First-principles data

hybrid DFT (HSE06) gives ordered Sn0.25Ge0.5Si0.25O2 (No. 35) a theoretical smallest direct gap of 3.692 eV.
DFT-PBEsol predicts that a nanosheet of InTe has an ionization energy of 5.47 eV.
HSE06@PBE predicts that ordered TlGaS1.5Se0.5 (No. 6) has a theoretical smallest direct gap of 1.776 eV.
Experiment gives AgNO3 (Pbca) a volume of 12.97 Å³/atom (diffraction). DFT (r2SCAN) predicts that AgNO3 (No. 160) has a volume of 12.1 Å³ per atom.
DFT-PBE predicts that Sr2BiTaO6 (P4/mmm) has a lowest optical phonon at the zone centre (negative if imaginary) of -212.4 cm⁻¹.
GLLB-SC predicts that ordered ZnS0.25Se0.5Te0.25 (No. 25) (-1% uniaxial strain parallel to [100]) (remark: doubtful) has a hole mass (harmonic mean over directions) of 0.299 m_e.
SevenNet-l3i5 (machine-learned potential) predicts that LuGe2 (No. 65) (under biaxial strain of -2% in the (100) plane) (remark: doubtful: it relaxed to a cell whose proportions differ from the given one's by over 8%) has an energy relative to the unstrained cell of 5.337 meV/atom and a mean in-plane stress, positive in tension of -2.152 GPa.
DFT (LDA) predicts that Ti2ZrMoSi4 (No. 6) (+1.2% uniaxial strain parallel to [100]) has a volume of 14.7 Å³ per atom.
PET-OMat-S (machine-learned potential) gives corundum-type Rh2O3 a volume of 10.8 Å³ per atom.
DFT-PBE predicts that In5AlAs6 (No. 8) (-3% uniaxial strain parallel to [100]) has a volume of 28.1 Å³ per atom.
DFT (LDA) gives a nanosheet of ordered GaSe0.5S0.5 an ionization energy of 5.64 eV.
PET-OMat-S (machine-learned potential) predicts that NaAgH2S2 (Pccm) has a formation energy of -0.40 eV per atom.
PBEsol+D3(BJ) predicts that ordered NaGaSe1.5Te0.5 (No. 156) has a density of states within about 0.4 eV of the Fermi level of 0.602 states/eV per atom.
DFT (LDA) gives Cs2FeS2 (Ibam) a largest spin moment on one atom of 2.959 μB.
rigid-ion Morse (force field) gives Ba2SnTiO6 (No. 123) (under biaxial strain of -3% in the (001) plane) an energy relative to the unstrained cell of 21.26 meV/atom and a mean in-plane stress, positive in tension of -8.899 GPa.
DFT-PBE predicts that Ba2ZrNbO6 (No. 123) has a volume of 14.8 Å³ per atom.